Computed values

Formula, Symmetry, Case, Method, Remark, Result, measured
ordered Mg₀.₂₅Cd₀.₇₅S, #215, temperature: 300, Boltzmann equation in r2SCAN, -, "Tr(κL)/3 (r2SCAN, T = 300 K) 8.94 W m⁻¹ K⁻¹; smallest principal value of the lattice thermal conductivity tensor at 300 K from the Boltzmann transport equation with r²SCAN 8.94 W m⁻¹ K⁻¹; max/min LTC anisotropy at 300 K (DFT-r2SCAN + BTE) 1.00; r2SCAN BTE mode-averaged phonon linewidth normalized by frequency at 300 K 1.45 %; fractional contribution of intermode tunnelling to κph at T = 300 K from the phonon Boltzmann equation in r2SCAN 1.52 %", -
Mg₄TeSe₂S, #121, temperature: 300, Boltzmann equation in r2SCAN, -, "Tr(κL)/3 (r2SCAN, T = 300 K) 11.1 W m⁻¹ K⁻¹; smallest principal value of the lattice thermal conductivity tensor at 300 K from the Boltzmann transport equation with r²SCAN 10.73 W m⁻¹ K⁻¹; max/min LTC anisotropy at 300 K (DFT-r2SCAN + BTE) 1.05; r2SCAN BTE mode-averaged phonon linewidth normalized by frequency at 300 K 0.82 %; fractional contribution of intermode tunnelling to κph at T = 300 K from the phonon Boltzmann equation in r2SCAN 0.76 %", -
magnesium beryllium telluride MgBe₂Te₃, #36, temperature: 300, Boltzmann equation in r2SCAN, -, "Tr(κL)/3 (r2SCAN, T = 300 K) 16.93 W m⁻¹ K⁻¹; smallest principal value of the lattice thermal conductivity tensor at 300 K from the Boltzmann transport equation with r²SCAN 15.33 W m⁻¹ K⁻¹; max/min LTC anisotropy at 300 K (DFT-r2SCAN + BTE) 1.20; mean relative phonon linewidth at 300 K (r2SCAN) 0.6 %; fractional contribution of intermode tunnelling to κph at T = 300 K from the phonon Boltzmann equation in r2SCAN 0.46 %", -
magnesium platinum oxide Mg₂Pt₃O₈, #186, temperature: 300, Boltzmann equation in r2SCAN, -, "Tr(κL)/3 (r2SCAN, T = 300 K) 17.99 W m⁻¹ K⁻¹; smallest principal value of the lattice thermal conductivity tensor at 300 K from the Boltzmann transport equation with r²SCAN 7.77 W m⁻¹ K⁻¹; max/min LTC anisotropy at 300 K (DFT-r2SCAN + BTE) 2.97; mean relative phonon linewidth at 300 K (r2SCAN) 0.9 %; fractional contribution of intermode tunnelling to κph at T = 300 K from the phonon Boltzmann equation in r2SCAN 1.82 %", -
magnesium indium gallium telluride MgInGaTe₄, #82, temperature: 300, Boltzmann equation in r2SCAN, -, "Tr(κL)/3 (r2SCAN, T = 300 K) 3.58 W m⁻¹ K⁻¹; smallest principal value of the lattice thermal conductivity tensor at 300 K from the Boltzmann transport equation with r²SCAN 3.07 W m⁻¹ K⁻¹; max/min LTC anisotropy at 300 K (DFT-r2SCAN + BTE) 1.50; mean relative phonon linewidth at 300 K (r2SCAN) 1.0 %; fractional contribution of intermode tunnelling to κph at T = 300 K from the phonon Boltzmann equation in r2SCAN 1.00 %", -
AlCdSbTe, #31, temperature: 300, Boltzmann equation in r2SCAN, -, "Tr(κL)/3 (r2SCAN, T = 300 K) 5.35 W m⁻¹ K⁻¹; smallest principal value of the lattice thermal conductivity tensor at 300 K from the Boltzmann transport equation with r²SCAN 4.28 W m⁻¹ K⁻¹; max/min LTC anisotropy at 300 K (DFT-r2SCAN + BTE) 1.54; r2SCAN BTE mode-averaged phonon linewidth normalized by frequency at 300 K 1.06 %; fractional contribution of intermode tunnelling to κph at T = 300 K from the phonon Boltzmann equation in r2SCAN 0.79 %", -
potassium calcium lanthanum fluoride KCa₂LaF₈, #123, temperature: 300, Boltzmann equation in r2SCAN, -, "Tr(κL)/3 (r2SCAN, T = 300 K) 3.07 W m⁻¹ K⁻¹; smallest principal value of the lattice thermal conductivity tensor at 300 K from the Boltzmann transport equation with r²SCAN 3.05 W m⁻¹ K⁻¹; max/min LTC anisotropy at 300 K (DFT-r2SCAN + BTE) 1.01; r2SCAN BTE mode-averaged phonon linewidth normalized by frequency at 300 K 4.52 %; fractional contribution of intermode tunnelling to κph at T = 300 K from the phonon Boltzmann equation in r2SCAN 14.92 %", -
lanthanum tin oxide La₂Sn₂O₇, #227, temperature: 300, Boltzmann equation in r2SCAN, -, "Tr(κL)/3 (r2SCAN, T = 300 K) 7.46 W m⁻¹ K⁻¹; smallest principal value of the lattice thermal conductivity tensor at 300 K from the Boltzmann transport equation with r²SCAN 7.46 W m⁻¹ K⁻¹; max/min LTC anisotropy at 300 K (DFT-r2SCAN + BTE) 1.00; r2SCAN BTE mode-averaged phonon linewidth normalized by frequency at 300 K 2.06 %; fractional contribution of intermode tunnelling to κph at T = 300 K from the phonon Boltzmann equation in r2SCAN 5.68 %", -
ordered CdSe₀.₈S₀.₂, #160, temperature: 300, Boltzmann equation in r2SCAN, -, "Tr(κL)/3 (r2SCAN, T = 300 K) 6.6 W m⁻¹ K⁻¹; smallest principal value of the lattice thermal conductivity tensor at 300 K from the Boltzmann transport equation with r²SCAN 6.52 W m⁻¹ K⁻¹; max/min LTC anisotropy at 300 K (DFT-r2SCAN + BTE) 1.05; r2SCAN BTE mode-averaged phonon linewidth normalized by frequency at 300 K 2.50 %; fractional contribution of intermode tunnelling to κph at T = 300 K from the phonon Boltzmann equation in r2SCAN 2.00 %", -
AlGa₂AsSe₃, #1, temperature: 300, Boltzmann equation in r2SCAN, -, "Tr(κL)/3 (r2SCAN, T = 300 K) 9.7 W m⁻¹ K⁻¹; smallest principal value of the lattice thermal conductivity tensor at 300 K from the Boltzmann transport equation with r²SCAN 9.10 W m⁻¹ K⁻¹; max/min LTC anisotropy at 300 K (DFT-r2SCAN + BTE) 1.17; r2SCAN BTE mode-averaged phonon linewidth normalized by frequency at 300 K 0.74 %; fractional contribution of intermode tunnelling to κph at T = 300 K from the phonon Boltzmann equation in r2SCAN 0.45 %", -
Al₂MgGeN₄, #31, temperature: 300, Boltzmann equation in r2SCAN, -, "Tr(κL)/3 (r2SCAN, T = 300 K) 88.4 W m⁻¹ K⁻¹; smallest principal value of the lattice thermal conductivity tensor at 300 K from the Boltzmann transport equation with r²SCAN 83.56 W m⁻¹ K⁻¹; max/min LTC anisotropy at 300 K (DFT-r2SCAN + BTE) 1.10; r2SCAN BTE mode-averaged phonon linewidth normalized by frequency at 300 K 0.30 %; fractional contribution of intermode tunnelling to κph at T = 300 K from the phonon Boltzmann equation in r2SCAN 0.26 %", -
ordered Ga₀.₇₅Al₀.₂₅N, #31, temperature: 300, Boltzmann equation in r2SCAN, -, "Tr(κL)/3 (r2SCAN, T = 300 K) 133.09 W m⁻¹ K⁻¹; smallest principal value of the lattice thermal conductivity tensor at 300 K from the Boltzmann transport equation with r²SCAN 129.87 W m⁻¹ K⁻¹; max/min LTC anisotropy at 300 K (DFT-r2SCAN + BTE) 1.06; r2SCAN BTE mode-averaged phonon linewidth normalized by frequency at 300 K 0.30 %; fractional contribution of intermode tunnelling to κph at T = 300 K from the phonon Boltzmann equation in r2SCAN 0.00 %", -
ordered Mg₀.₇₅Zn₀.₂₅Se, #31, temperature: 300, Boltzmann equation in r2SCAN, -, "Tr(κL)/3 (r2SCAN, T = 300 K) 12.3 W m⁻¹ K⁻¹; smallest principal value of the lattice thermal conductivity tensor at 300 K from the Boltzmann transport equation with r²SCAN 11.84 W m⁻¹ K⁻¹; max/min LTC anisotropy at 300 K (DFT-r2SCAN + BTE) 1.07; r2SCAN BTE mode-averaged phonon linewidth normalized by frequency at 300 K 0.83 %; fractional contribution of intermode tunnelling to κph at T = 300 K from the phonon Boltzmann equation in r2SCAN 1.07 %", -
Ga₃SiCN₃, #31, temperature: 300, Boltzmann equation in r2SCAN, -, "Tr(κL)/3 (r2SCAN, T = 300 K) 125.71 W m⁻¹ K⁻¹; smallest principal value of the lattice thermal conductivity tensor at 300 K from the Boltzmann transport equation with r²SCAN 104.26 W m⁻¹ K⁻¹; max/min LTC anisotropy at 300 K (DFT-r2SCAN + BTE) 1.43; r2SCAN BTE mode-averaged phonon linewidth normalized by frequency at 300 K 0.23 %; fractional contribution of intermode tunnelling to κph at T = 300 K from the phonon Boltzmann equation in r2SCAN 0.14 %", -
Zn₃TeS₂, #44, temperature: 300, Boltzmann equation in r2SCAN, -, "Tr(κL)/3 (r2SCAN, T = 300 K) 16.0 W m⁻¹ K⁻¹; smallest principal value of the lattice thermal conductivity tensor at 300 K from the Boltzmann transport equation with r²SCAN 14.91 W m⁻¹ K⁻¹; max/min LTC anisotropy at 300 K (DFT-r2SCAN + BTE) 1.16; r2SCAN BTE mode-averaged phonon linewidth normalized by frequency at 300 K 1.71 %; fractional contribution of intermode tunnelling to κph at T = 300 K from the phonon Boltzmann equation in r2SCAN 0.64 %", -
ordered Sr₀.₈Ca₀.₂O, #166, temperature: 300, Boltzmann equation in r2SCAN, -, "Tr(κL)/3 (r2SCAN, T = 300 K) 7.3 W m⁻¹ K⁻¹; smallest principal value of the lattice thermal conductivity tensor at 300 K from the Boltzmann transport equation with r²SCAN 6.80 W m⁻¹ K⁻¹; max/min LTC anisotropy at 300 K (DFT-r2SCAN + BTE) 1.11; r2SCAN BTE mode-averaged phonon linewidth normalized by frequency at 300 K 2.80 %; fractional contribution of intermode tunnelling to κph at T = 300 K from the phonon Boltzmann equation in r2SCAN 4.86 %", -
Sn3Se4, Pbam, temperature: 300, Boltzmann equation in r2SCAN+rVV10, without scattering by electrons, "Tr(κL)/3 (r2SCAN, T = 300 K) 1.1 W m⁻¹ K⁻¹; smallest principal value of the lattice thermal conductivity tensor at 300 K from the Boltzmann transport equation with r²SCAN 0.72 W m⁻¹ K⁻¹; max/min LTC anisotropy at 300 K (DFT-r2SCAN + BTE) 2.48", -
Al₂ZnGeN₄, #31, temperature: 300, Boltzmann equation in r2SCAN, -, "Tr(κL)/3 (r2SCAN, T = 300 K) 72.6 W m⁻¹ K⁻¹; smallest principal value of the lattice thermal conductivity tensor at 300 K from the Boltzmann transport equation with r²SCAN 65.63 W m⁻¹ K⁻¹; max/min LTC anisotropy at 300 K (DFT-r2SCAN + BTE) 1.17; r2SCAN BTE mode-averaged phonon linewidth normalized by frequency at 300 K 0.40 %; fractional contribution of intermode tunnelling to κph at T = 300 K from the phonon Boltzmann equation in r2SCAN 0.00 %", -
Sc₂SiTe, #141, temperature: 300, Boltzmann equation in r2SCAN, "without scattering by electrons; metallic, and in good metals electrons carry most of the heat; the lattice part leaves out scattering by electrons, so may be too high", "Tr(κL)/3 (r2SCAN, T = 300 K) 10.7 W m⁻¹ K⁻¹; smallest principal value of the lattice thermal conductivity tensor at 300 K from the Boltzmann transport equation with r²SCAN 7.29 W m⁻¹ K⁻¹; max/min LTC anisotropy at 300 K (DFT-r2SCAN + BTE) 1.71", -
ordered Cd₀.₇₅Zn₀.₂₅Se, #121, temperature: 300, Boltzmann equation in r2SCAN, -, "Tr(κL)/3 (r2SCAN, T = 300 K) 5.43 W m⁻¹ K⁻¹; smallest principal value of the lattice thermal conductivity tensor at 300 K from the Boltzmann transport equation with r²SCAN 5.23 W m⁻¹ K⁻¹; max/min LTC anisotropy at 300 K (DFT-r2SCAN + BTE) 1.06; r2SCAN BTE mode-averaged phonon linewidth normalized by frequency at 300 K 2.30 %; fractional contribution of intermode tunnelling to κph at T = 300 K from the phonon Boltzmann equation in r2SCAN 2.01 %", -
rubidium platinum oxide Rb₂PtO₂, #71, temperature: 300, Boltzmann equation in r2SCAN, -, "Tr(κL)/3 (r2SCAN, T = 300 K) 5.97 W m⁻¹ K⁻¹; smallest principal value of the lattice thermal conductivity tensor at 300 K from the Boltzmann transport equation with r²SCAN 1.43 W m⁻¹ K⁻¹; max/min LTC anisotropy at 300 K (DFT-r2SCAN + BTE) 9.98; r2SCAN BTE mode-averaged phonon linewidth normalized by frequency at 300 K 2.50 %; fractional contribution of intermode tunnelling to κph at T = 300 K from the phonon Boltzmann equation in r2SCAN 3.50 %", -
strontium yttrium scandium telluride SrYScTe₄, #62, temperature: 300, Boltzmann equation in r2SCAN, -, "Tr(κL)/3 (r2SCAN, T = 300 K) 1.33 W m⁻¹ K⁻¹; smallest principal value of the lattice thermal conductivity tensor at 300 K from the Boltzmann transport equation with r²SCAN 0.85 W m⁻¹ K⁻¹; max/min LTC anisotropy at 300 K (DFT-r2SCAN + BTE) 2.49; r2SCAN BTE mode-averaged phonon linewidth normalized by frequency at 300 K 1.95 %; fractional contribution of intermode tunnelling to κph at T = 300 K from the phonon Boltzmann equation in r2SCAN 14.36 %", -
hafnium titanium oxide Hf₂TiO₆, #15, temperature: 300, Boltzmann equation in r2SCAN, -, "Tr(κL)/3 (r2SCAN, T = 300 K) 4.97 W m⁻¹ K⁻¹; smallest principal value of the lattice thermal conductivity tensor at 300 K from the Boltzmann transport equation with r²SCAN 4.32 W m⁻¹ K⁻¹; max/min LTC anisotropy at 300 K (DFT-r2SCAN + BTE) 1.34; r2SCAN BTE mode-averaged phonon linewidth normalized by frequency at 300 K 2.63 %; fractional contribution of intermode tunnelling to κph at T = 300 K from the phonon Boltzmann equation in r2SCAN 14.86 %", -
yttrium nickel antimonide YNiSb, #216, temperature: 300, Boltzmann equation in r2SCAN, -, "Tr(κL)/3 (r2SCAN, T = 300 K) 9.1 W m⁻¹ K⁻¹; smallest principal value of the lattice thermal conductivity tensor at 300 K from the Boltzmann transport equation with r²SCAN 9.10 W m⁻¹ K⁻¹; max/min LTC anisotropy at 300 K (DFT-r2SCAN + BTE) 1.00; r2SCAN BTE mode-averaged phonon linewidth normalized by frequency at 300 K 0.80 %; fractional contribution of intermode tunnelling to κph at T = 300 K from the phonon Boltzmann equation in r2SCAN 1.00 %", "thermal conductivity 2.3 W/(m K) (300 K, lattice part)"
zinc-blende CdTe, -, temperature: 300, Boltzmann equation in r2SCAN, -, "Tr(κL)/3 (r2SCAN, T = 300 K) 6.14 W m⁻¹ K⁻¹; smallest principal value of the lattice thermal conductivity tensor at 300 K from the Boltzmann transport equation with r²SCAN 6.14 W m⁻¹ K⁻¹; max/min LTC anisotropy at 300 K (DFT-r2SCAN + BTE) 1.00; r2SCAN BTE mode-averaged phonon linewidth normalized by frequency at 300 K 2.70 %; fractional contribution of intermode tunnelling to κph at T = 300 K from the phonon Boltzmann equation in r2SCAN 1.78 %", thermal conductivity 6 W/(m K) (300 K)
Ba₃Sn₂ intermetallic, #127, temperature: 300, Boltzmann equation in r2SCAN, "without scattering by electrons or spins; metallic, and in good metals electrons carry most of the heat; the lattice part leaves out scattering by electrons, so may be too high", "Tr(κL)/3 (r2SCAN, T = 300 K) 0.90 W m⁻¹ K⁻¹; smallest principal value of the lattice thermal conductivity tensor at 300 K from the Boltzmann transport equation with r²SCAN 0.87 W m⁻¹ K⁻¹; max/min LTC anisotropy at 300 K (DFT-r2SCAN + BTE) 1.02", -
neodymium molybdenum oxide NdMoO₄, #14, temperature: 300, Boltzmann equation in r2SCAN, -, "Tr(κL)/3 (r2SCAN, T = 300 K) 2.55 W m⁻¹ K⁻¹; smallest principal value of the lattice thermal conductivity tensor at 300 K from the Boltzmann transport equation with r²SCAN 2.42 W m⁻¹ K⁻¹; max/min LTC anisotropy at 300 K (DFT-r2SCAN + BTE) 1.12; r2SCAN BTE mode-averaged phonon linewidth normalized by frequency at 300 K 2.66 %; fractional contribution of intermode tunnelling to κph at T = 300 K from the phonon Boltzmann equation in r2SCAN 16.39 %", -
copper indium aluminum sulfide Cu₂InAlS₄, #121, temperature: 300, Boltzmann equation in r2SCAN, -, "Tr(κL)/3 (r2SCAN, T = 300 K) 6.83 W m⁻¹ K⁻¹; smallest principal value of the lattice thermal conductivity tensor at 300 K from the Boltzmann transport equation with r²SCAN 6.09 W m⁻¹ K⁻¹; max/min LTC anisotropy at 300 K (DFT-r2SCAN + BTE) 1.18; mean relative phonon linewidth at 300 K (r2SCAN) 2.9 %; fractional contribution of intermode tunnelling to κph at T = 300 K from the phonon Boltzmann equation in r2SCAN 1.68 %", -
ordered Cd₀.₂Zn₀.₈Te, #82, temperature: 300, Boltzmann equation in r2SCAN, -, "Tr(κL)/3 (r2SCAN, T = 300 K) 8.07 W m⁻¹ K⁻¹; smallest principal value of the lattice thermal conductivity tensor at 300 K from the Boltzmann transport equation with r²SCAN 7.61 W m⁻¹ K⁻¹; max/min LTC anisotropy at 300 K (DFT-r2SCAN + BTE) 1.09; r2SCAN BTE mode-averaged phonon linewidth normalized by frequency at 300 K 1.08 %; fractional contribution of intermode tunnelling to κph at T = 300 K from the phonon Boltzmann equation in r2SCAN 1.41 %", -
cadmium beryllium telluride CdBeTe₂, #122, temperature: 300, Boltzmann equation in r2SCAN, -, "Tr(κL)/3 (r2SCAN, T = 300 K) 6.4 W m⁻¹ K⁻¹; smallest principal value of the lattice thermal conductivity tensor at 300 K from the Boltzmann transport equation with r²SCAN 5.86 W m⁻¹ K⁻¹; max/min LTC anisotropy at 300 K (DFT-r2SCAN + BTE) 1.15; r2SCAN BTE mode-averaged phonon linewidth normalized by frequency at 300 K 0.83 %; fractional contribution of intermode tunnelling to κph at T = 300 K from the phonon Boltzmann equation in r2SCAN 1.50 %", -
scandium molybdenum nitride Sc₃MoN₄, #2, temperature: 300, Boltzmann equation in r2SCAN, without scattering by electrons, "Tr(κL)/3 (r2SCAN, T = 300 K) 17.3 W m⁻¹ K⁻¹; smallest principal value of the lattice thermal conductivity tensor at 300 K from the Boltzmann transport equation with r²SCAN 13.40 W m⁻¹ K⁻¹; max/min LTC anisotropy at 300 K (DFT-r2SCAN + BTE) 1.55", -
ordoñezite (ZnSb₂O₆), -, temperature: 300, Boltzmann equation in r2SCAN, -, "Tr(κL)/3 (r2SCAN, T = 300 K) 19.43 W m⁻¹ K⁻¹; smallest principal value of the lattice thermal conductivity tensor at 300 K from the Boltzmann transport equation with r²SCAN 19.08 W m⁻¹ K⁻¹; max/min LTC anisotropy at 300 K (DFT-r2SCAN + BTE) 1.06; r2SCAN BTE mode-averaged phonon linewidth normalized by frequency at 300 K 1.04 %; fractional contribution of intermode tunnelling to κph at T = 300 K from the phonon Boltzmann equation in r2SCAN 1.86 %", -